First-principles data

C4H7ClN2Na2O4S (Imma); r2SCAN+rVV10; average phonon frequency of the Cl atoms 152 cm-1
As2 Hg1 (P-3m1); r2SCAN+rVV10; average phonon frequency of the Hg atoms 22 cm-1; average phonon frequency of the As atoms 163 cm-1
Cr1 O6 Sn1 V1 (P4_2nm); r2SCAN+U; average phonon frequency of the Cr atoms 304 cm-1; average phonon frequency of the Sn atoms 200 cm-1; average phonon frequency of the V atoms 294 cm-1; average phonon frequency of the O atoms 458 cm-1
InIrO4 (P21/c); r2SCAN; average phonon frequency of the In atoms 168 cm-1; average phonon frequency of the Ir atoms 202 cm-1; average phonon frequency of the O atoms 473 cm-1
Cd1 Hg1 Mg2 Se4 (I-42m); r2SCAN+rVV10; average phonon frequency of the Mg atoms 248 cm-1; average phonon frequency of the Hg atoms 59 cm-1; average phonon frequency of the Cd atoms 100 cm-1; average phonon frequency of the Se atoms 141 cm-1
Ca2 La1 O6 Ta1 (Pc); r2SCAN; average phonon frequency of the Ca atoms 226 cm-1; average phonon frequency of the La atoms 129 cm-1; average phonon frequency of the Ta atoms 175 cm-1; average phonon frequency of the O atoms 397 cm-1
Bi1 O4 Y1 (P2_1/c); r2SCAN; average phonon frequency of the Y atoms 177 cm-1; average phonon frequency of the Bi atoms 157 cm-1; average phonon frequency of the O atoms 404 cm-1
Be1 Te2 Zn1 (Cm); r2SCAN+rVV10; average phonon frequency of the Zn atoms 150 cm-1; average phonon frequency of the Be atoms 410 cm-1; average phonon frequency of the Te atoms 118 cm-1
Au1 Cs1 S1 (Cmcm); r2SCAN+rVV10; average phonon frequency of the Cs atoms 60 cm-1; average phonon frequency of the Au atoms 74 cm-1; average phonon frequency of the S atoms 245 cm-1
Ba1 Ir1 O6 Ti1 (P312); r2SCAN; average phonon frequency of the Ba atoms 87 cm-1; average phonon frequency of the Ti atoms 262 cm-1; average phonon frequency of the Ir atoms 185 cm-1; average phonon frequency of the O atoms 428 cm-1
Cu1 Ge2 P3 (Imm2); r2SCAN; arithmetic mean of the phonon frequencies 246 cm-1; Debye temperature Θ_D based on the mean phonon frequency ⟨ω⟩ 472 K; largest gap in the vibrational density of states (VDOS) 92 cm-1; ZPE 45.8 meV per atom; mass-specific isochoric heat capacity at 298 K 0.433 kJ/(kg K); vs measured: Cu1 Ge2 P3 (alloy, F-43m): Debye temperature = 429 K (from elastic constants, quoted from the elastic-constant study of Tu Hailing et al.)
gadolinium pyrosilicate (Gd2Si2O7) (C2/m); r2SCAN; average phonon frequency of the Gd atoms 138 cm-1; average phonon frequency of the Si atoms 586 cm-1; average phonon frequency of the O atoms 477 cm-1
RbAl(NH2)4 (P4/n); r2SCAN+rVV10; average phonon frequency of the Rb atoms 68 cm-1; average phonon frequency of the Al atoms 427 cm-1; average phonon frequency of the N atoms 487 cm-1; average phonon frequency of the H atoms 1636 cm-1
Ag1 Nd3 S7 Si1 (P6_3); r2SCAN; average phonon frequency of the Ag atoms 111 cm-1; average phonon frequency of the Nd atoms 105 cm-1; average phonon frequency of the Si atoms 393 cm-1; average phonon frequency of the S atoms 243 cm-1
Ca2Fe2O7 (Imma); r2SCAN+U; average phonon frequency of the Ca atoms 203 cm-1; average phonon frequency of the Fe atoms 300 cm-1; average phonon frequency of the O atoms 396 cm-1
BaRhGe3 (I4mm); r2SCAN; average phonon frequency of the Ba atoms 105 cm-1; average phonon frequency of the Rh atoms 150 cm-1; average phonon frequency of the Ge atoms 138 cm-1